Computed values

K2CrCl4 (C2/m, #12) by r²SCAN+rVV10 -> computed band gap 1.81 eV
SrSn(PO4)2 (C2/c) by HSE06 hybrid DFT -> computed band gap 5.86 eV; vs lab value: SrSn(PO4)2 (phase not stated): optical gap = 3.76 eV (UV absorption edge, UV-Vis absorption)
TbCuO2 (P6_3/mmc, #194) by r2SCAN meta-GGA (remark: 4f levels left out) -> computed band gap 2.97 eV
AgPbUCl6 (P-3, #147) by r²SCAN+rVV10 -> computed band gap 1.37 eV
Cs2GeSi (C2, #5) by HSE06 hybrid DFT -> computed band gap 1.96 eV
IrSi3As3 (Cm, #8) by r2SCAN meta-GGA -> computed band gap 1.18 eV; vs lab value: band gap = 1.2 eV (powder, diffuse reflectance)
Au4SeS (P4mm, #99) by HSE06 hybrid DFT -> computed band gap 0.48 eV
NaBF4 (P3_121, #152) by r2SCAN meta-GGA -> computed band gap 8.90 eV
LiHgInPb (P2/m, #10), no spin by r2SCAN meta-GGA -> computed band gap 0.00 eV
PtI2 (P-1, #2) by HSE06 hybrid DFT -> computed band gap 1.61 eV
KBiF6 (P-31c, #163) by HSE06 hybrid DFT -> computed band gap 5.56 eV
Cs3NiO2(CO3) (P-1, #2) by r²SCAN+U -> computed band gap 1.50 eV
Ra2PbCoO6 (I4/mmm, #139) by r²SCAN+U -> computed band gap 0.00 eV
Cs2SrSn4Se10 (P1, #1) by HSE06 hybrid DFT -> computed band gap 2.07 eV
Cs2Au2SeS (Amm2, #38) by HSE06 hybrid DFT -> computed band gap 2.69 eV
LiMoO2 (R-3m, #166) by r²SCAN+U+rVV10 -> computed band gap 3.49 eV